Computed values

With PBEsol, we obtain for LiCoSc2 in No. 225 a mean atomic volume of 16.0 Å³/atom.

With PBEsol, we obtain for KLaTi2O6 in Pmm2 a mean atomic volume of 11.8 Å³/atom.

With SevenNet-l3i5 (machine-learned potential), we obtain for Co2ZrSi2 in No. 139 (biaxially strained by +1% in the (001) plane) a mean atomic volume of 13.7 Å³/atom.

Calculations on AgSn2 in No. 191 with PBE yield a mean atomic volume of 24.7 Å³/atom.

Experiment gives unstrained MoTe2 (P63/mmc) a volume of 24.96 Å³/atom (diffraction). With rVV10, we obtain for 2H-molybdenum(IV) telluride (biaxially strained by +2% in the (0001) plane) a mean atomic volume of 27.5 Å³/atom.

With PBE, we obtain for Ta2CN in No. 59 a mean atomic volume of 11.0 Å³/atom.

Calculations on SiGe5N8 in Pm (+0.75% uniaxial strain along [001]) with PET-OMat-S (machine-learned potential) yield a mean atomic volume of 12.4 Å³/atom.

Calculations on GaAlBi2 in P-4m2 (+1% uniaxial strain along [001]) with PET-OMat-S+D3(BJ) (machine-learned potential) yield a mean atomic volume of 32.4 Å³/atom.

With PET-OMat-S (machine-learned potential), we obtain for zinc-blende germanium carbide in No. 216 (biaxially strained by +3% in the (001) plane) a mean atomic volume of 12.7 Å³/atom.

Calculations on GaAlSb2 in P-4m2 with MACE-MPA-0+D3(BJ) (machine-learned potential) yield a mean atomic volume of 28.8 Å³/atom.

With PET-OMat-S (machine-learned potential), we obtain for TaW3C2 in P63/mmc (-2.25% biaxial strain in the (10-10) plane) a mean atomic volume of 12.7 Å³/atom.

Experimentally, NaNO3 (R-3c) has a volume of 12.28 Å³/atom (diffraction). Calculations on soda niter (NaNO3) with LDA yield a mean atomic volume of 11.4 Å³/atom.

When CaTiO3 (Pnma) is measured, the volume is 11.18 Å³/atom (diffraction). With PBE, we obtain for cubic calcium titanium trioxide a mean atomic volume of 11.8 Å³/atom.

Calculations on K3SbTe4 in No. 161 (-1.6% uniaxial deformation along [11-20]) with PBE yield a mean atomic volume of 40.6 Å³/atom.

Calculations on ordered SnS0.5Se0.5 in No. 31 (+1% uniaxial deformation along [001]) with rev-vdW-DF2 yield a mean atomic volume of 26.1 Å³/atom.

With PBEsol, we obtain for ZrWN2 in No. 187 a mean atomic volume of 12.6 Å³/atom.